Simulation summary

We ran PBE on cubic ytterbium tin oxide Yb3SnO (No. 221) and found that its average volume per atom is 22 Å³/atom. In experiments on Yb3SnO (Pm-3m), the volume is 22.63 Å³/atom (diffraction).

When CaCrTaO5 (C2/c) is calculated with r²SCAN, the net magnetization is 0.0 μ_B/atom.

When Ta2TiSi6 (C222) is calculated with MACE-MPA-0 (machine-learned potential), the bulk modulus B_0 is 222 GPa.

When trigonal gallium aluminum antimonide GaAlSb2 (No. 156) is calculated with HSE06@PBE, the calculated electronic band gap is 1.0 eV.

We ran r²SCAN on rhombohedral cesium nickel chromium fluoride Cs2Ni3CrF12 (No. 166) and found that its net magnetization is 0.4 μ_B/atom.

We ran PET-OMat-S (machine-learned potential) on Cu3PAs (Pmm2) and found that its average volume per atom is 16 Å³/atom.

We ran PBEsol on orthorhombic yttrium indium aluminum nitride YInAl2N4 (No. 47) (at a pressure of 2.5 GPa) and found that its average volume per atom is 11 Å³/atom.

We ran PET-OMat-S (machine-learned potential) on tetragonal W7Mo intermetallic (No. 115) (uniaxial strain ε = +1.5% along [110]) and found that its average volume per atom is 16 Å³/atom.

When ScGe2SbTe5 (P3m1) (-2% biaxial strain in the (0001) plane) is calculated with rev-vdW-DF2, the relative change in the (0001) interplanar spacing is 1.585 %.

When cubic niobium nitride NbN (No. 225) is calculated with PBEsol, the average volume per atom is 11 Å³/atom. Experimentally, NbN (Fm-3m) has a volume of 10.47 Å³/atom (diffraction).

When hexagonal hafnium rhodium germanide HfRhGe (No. 189) (-2% (0001) biaxial strain) is calculated with PBEsol, the average volume per atom is 16 Å³/atom.

When rhombohedral lithium bismuth oxide LiBiO3 (No. 167) (+2% (0001) biaxial strain) is calculated with PBE0@PBE, the calculated electronic band gap is 2.0 eV. When unstrained LiBiO3 (Pccn) is measured, the band gap is 1.63 eV.

We ran PET-MAD-S 1.6 (machine-learned potential) on rock-salt GaAs (remark: without LO-TO splitting) and found that its highest optical phonon frequency at Γ is 116 cm^-1. When GaAs (F-43m) is measured, the highest zone-centre phonon is 269.1 cm⁻¹ (polycrystal, 295 K, micro-Raman).

We ran PBE on trigonal Ti3Pt3Ge2Si (No. 156) (+1% (0001) biaxial strain) and found that its relative change in the (0001) interplanar spacing is -0.734 %.

We ran r²SCAN on trigonal InAl2Sb2As (No. 156) and found that its ΔE_f is -0.3 eV atom⁻¹.

We ran PBE on hexagonal Cd2Bi intermetallic (No. 187) and found that its average volume per atom is 28 Å³/atom.

We ran PBEsol on rhombohedral Hf3Mo3Sn2 intermetallic (No. 155) (ε_biax = +2.4% in the (11-20) plane, all other strains zero) and found that its electronic DOS in a window of about ±0.2 eV centered on the Fermi energy is 1.027 states/eV per atom, its strain energy is 21.96 meV atom⁻¹ and its half-trace of the in-plane stress tensor (compression negative) is 7.620 GPa.

When monoclinic Pb2P2O7 (No. 14) (+4.5% (001) biaxial strain) is calculated with MACE-MPA-0 (machine-learned potential), the average volume per atom is 18 Å³/atom. In experiments on unstrained Pb2P2O7 (P-1), the volume is 13.86 Å³/atom (diffraction).

When tetragonal Hf2NbC2N (No. 107) (lattice fixed to that of Hf2ZrC2N) is calculated with PBE, the electronic DOS in a window of about ±0.2 eV centered on the Fermi energy is 0.314 states/eV per atom, the Drude plasma energy ħω_p averaged over directions is 5.546 eV, the unscreened plasma energy in the basal plane is 6.198 eV, the Drude plasma energy ħω_p along the c axis is 3.927 eV, the direction-averaged ρλ is 11.24 10⁻¹⁶ Ω m² and the ρ_0λ within the basal plane is 9.418 10⁻¹⁶ Ω m².

When SnNbGe2 (Pmm2) is calculated with PBE, the calculated electronic band gap is 0.0 eV.

We ran r²SCAN on orthorhombic Ti2Pt2GeSi (No. 31) (uniaxial strain ε = +1% along [010]) and found that its maximum first-shell Ti–neighbour separation r_max is 3.447 Å and its ⟨ε_⊥⟩ is -0.287 %.

We ran Stillinger-Weber (force field) on Hg3SeTe2 (P3m1) and found that its average volume per atom is 32 Å³/atom.

When CSi3O8 (C2/m) is calculated with MACE-MPA-0 (machine-learned potential) (remark: without LO-TO splitting), the highest optical phonon frequency at Γ is 1002 cm^-1.

When trigonal mercury zinc telluride HgZnTe2 (No. 156) is calculated with PBE, the average volume per atom is 33 Å³/atom.